Within r²SCAN+rVV10, trigonal MgIn₂S₄ (space group No. 156) is found to have a volume per atom of 23.7 A^3/atom. In experiments on MgIn2S4 (Fd-3m), the volume is 21.80 Å³/atom (diffraction).

Within PBE, monoclinic Ti₂Ge₃B₂O₁₃ (space group No. 5) is found to have a theoretical band gap of 4.00 eV.

Within r2SCAN, orthorhombic Sr₂NiH₄ (space group No. 62) is found to have a total magnetic moment per atom of 0.00 μ_B/atom.

monoclinic PbSnMo₂S₆ (space group No. 3) was studied in r²SCAN+rVV10, where its formation energy equals -0.80 eV/atom.

trigonal Bi₂UO₆ (space group No. 164) was studied in r²SCAN+rVV10, where its volume per atom equals 13.8 A^3/atom.

Within r2SCAN, tetragonal ScPdCuAu (space group No. 129) is found to have a ρ_calc of 10.66 g/cc, an atomization energy per atom of 4.45 eV/atom and a density of states at the Fermi level of 0.258 per eV per atom.

tetragonal MnAs₂ (space group No. 140) was studied in r2SCAN, where its formation energy equals -0.11 eV/atom.

KNbO3 (space group R3m) was studied in r2SCAN, where its volume per atom equals 27.8 A^3/atom. When KNbO3 (P4mm) is measured, the volume is 12.98 Å³/atom (diffraction).